Calculated properties

formula; symmetry; system; expt.; method; mean atomic volume [Å³ per atom]
orthorhombic PdSn; -; +1.5% uniaxial strain along [100]; unstrained PdSn (Pnma): volume 18.74 Å³/atom (diffraction); PET-MAD-S 1.6 (machine-learned potential); 20
K2TiBr4I2; C2/m; -; -; HSE06; 36
TiNi6P; P4/mmm; -; -; MACE-MPA-0 (machine-learned potential); 11
PtCu3; P4/nmm; +2.4% biaxial strain in the (001) plane; -; r2SCAN; 13